First-principles data

GGA-PBE predicts that WVS2Se2 [P3m1] has a total magnetic moment per atom of 0.1 μB/atom. r²SCAN+D3(BJ) gives Sb [Pm-3m] (P = 8 GPa) a mean atomic volume of 26 Å3/atom. Experiment gives Sb (Pm-3m) at ambient pressure a volume of 31.55 Å³/atom (diffraction). PBE+U gives CrMgSr3O6 [C2/c] a total magnetic moment per atom of 0.2 μB/atom. LDA predicts that Pd3Sn2Bi2 [Cm] (at 9 GPa) has a density of states N(E) averaged over approximately EF ± 0.2 eV of 0.355 states/eV per atom. GGA-PBE predicts that scheelite-type CrYO4 (-2% biaxial strain parallel to (001)) has a total magnetic moment per atom of 0.2 μB/atom. GGA-PBE gives CuIrMn2 [Pmmm] a mean atomic volume of 13 Å3/atom. GGA-PBE gives Ca2MgPbGe2 [P-4m2] (+2.4% biaxial strain in the (110) plane) an out-of-plane strain normal to (110) of -1.206 %. AM05 predicts that TaRuPb2O6 [Pmm2] has an E_form of -1.7 eV atom⁻¹.